We ran HSE on Ta8Pb (I4/mmm) (remark: doubtful: the cell's symmetry or starting geometry may have kept it from a lower structure) and found that its electronic DOS in a window of about ±0.4 eV centered on the Fermi energy is 0.726 states/eV per atom. We ran DFT-LDA on a (1 1 0)-oriented ordered In$_{0.5}$Ga$_{0.5}$Sb surface (Pmc2$_{1}$) (11.6 Å film) and found that its E$_{vac}$ − E$_{VBM}$ is 4.66 eV. We ran GGA-PBEsol on Mg10NiRh7Bi2 (I4/mmm) (far pair) (remark: doubtful) and found that its pairwise interaction energy ΔE$_{int}$ (positive = repulsive) is 0.001 eV. We ran GGA-PBEsol on Zn substituting for Al (site 2 of 3) in Ru6Al5P (C2/m) (1 in 10) and found that its electronic DOS in a window of about ±0.4 eV centered on the Fermi energy is 0.632 states/eV per atom. We ran HSE on a (1 1 0)-oriented Pd$_{2}$YMg surface (P4/mmm) (7.1 Å film) and found that its electronic DOS in a window of about ±0.2 eV centered on the Fermi energy is 0.374 states/eV per atom. We ran WC on Ti$_{5}$SbP$_{2}$ (I4/mcm) (remark: doubtful: it includes the strain energy of another functional's geometry) and found that its heat of formation is -1.06 eV/atom. When Br at the N position in delta1-MoN (5.56% Br) is calculated with r²SCAN, the electronic DOS in a window of about ±0.4 eV centered on the Fermi energy is 0.544 states/eV per atom. When a (1 1 0)-oriented AuPdYMg surface (F$\bar{4}$3m) (11.9 Å film) is calculated with rMS-RPBEl (remark: doubtful: it includes the strain energy of another functional's geometry), the surface formation energy is 0.97 J/m². We ran r²SCAN on a (0 1 0)-oriented AlGa$_{3}$InP$_{5}$ surface (Cm) (3.9 Å film) and found that its E$_{vac}$ − E$_{VBM}$ is 5.90 eV. When RhMo$_{2}$Ti$_{2}$ (I4/mmm) is calculated with GGA-PBEsol, the lowest q = 0 optical phonon frequency ν$_{opt}$ (minus sign if imaginary) is 125.6 1/cm. When Li5CuO4 (C2/m) is calculated with GGA-PBEsol, the average volume per atom is 9.4 Å³/atom. We ran HSE on a (1 0 0)-oriented Ni$_{2}$NpGe$_{2}$ surface (I4/mmm) (4.0 Å film) (remark: not the ground state) and found that its electronic DOS in a window of about ±0.2 eV centered on the Fermi energy is 0.474 states/eV per atom, its spin polarization near E$_{F}$ is 5.27 % and its max. atomic spin moment m$_{s}$ is 3.652 Bohr magnetons. When P at the S position (3-fold site) in Sb$_{2}$S$_{2}$Se (C2/m) (1 in 12) is calculated with r2SCAN+rVV10 (remark: doubtful: it includes the strain energy of another functional's geometry), the ΔE$_{sub}$ is 1.55 eV. When BaSr2Pb2Nb4O15 (P3m1) is calculated with GGA-PBEsol, the average volume per atom is 13.5 Å³/atom. When P at the O position (3-fold site) in SnBi$_{12}$O$_{20}$ (I23) (1 in 20) is calculated with HSE (remark: doubtful), the calculated maximum bandgap in the neighbourhood of the Fermi energy is 1.362 eV. Measurements on undoped SnBi12O20 (I23) find a band gap of 2.86 eV (powder, 295 K, diffuse reflectance). We ran HISS on La$_{8}$As$_{3}$PSe$_{4}$ (R$\bar{3}$m) and found that its electronic DOS in a window of about ±0.4 eV centered on the Fermi energy is 0.327 states/eV per atom. We ran DFT-LDA on Sc5Pt4Sn (P4/mmm) and found that its electronic DOS in a window of about ±0.2 eV centered on the Fermi energy is 0.662 states/eV per atom. When Ga at the Al position in AlNi (I4$_{1}$/amd) (1 in 18) is calculated with HSE, the electronic DOS in a window of about ±0.4 eV centered on the Fermi energy is 0.174 states/eV per atom. When Si at the As position in Ca$_{5}$As$_{3}$ (P6$_{3}$/mcm) (16.7% Si) is calculated with DFT-LDA, the electronic DOS in a window of about ±0.4 eV centered on the Fermi energy is 0.267 states/eV per atom. When a neutral vacancy on the La sublattice in CdLaCsTe$_{3}$ (Cmcm) (36-atom cell) is calculated with GGA-PBEsol (remark: doubtful), the calculated maximum bandgap in the neighbourhood of the Fermi energy is 0.439 eV. When Br at the Te position in TiTe (Pnma) (1 in 16) is calculated with r²SCAN, the cell length a is 6.831 Å, the unit cell dimension b is 3.763 Å, the unit cell dimension c is 6.684 Å, the mean dopant–neighbour distance over the 6 closest atoms is 2.847 Å and the lattice volume change on a per-atom basis is -0.418 %. When Cd at the Ga position (site 7 of 7) in Ga$_{11}$Ti$_{5}$ (P4mm) (9.09% Cd) is calculated with r²SCAN, the cell length a is 3.904 Å, the unit cell dimension c is 16.58 Å, the mean dopant–neighbour distance over the 12 closest atoms is 2.905 Å and the lattice volume change on a per-atom basis is 2.612 %. When a (1 0 0)-oriented Nb$_{2}$ZrHfSi$_{2}$ surface (I4mm) (3.8 Å film) is calculated with rev-vdW-DF2, the workfunction is 4.01 eV. We ran SevenNet-l3i5+D3(BJ) (machine-learned potential) on a (11$\bar{2}$0)-oriented RhLiRb$_{2}$Br$_{6}$ surface (P$\bar{3}$m1) (7.3 Å film) and found that its surface formation energy is 0.23 J/m².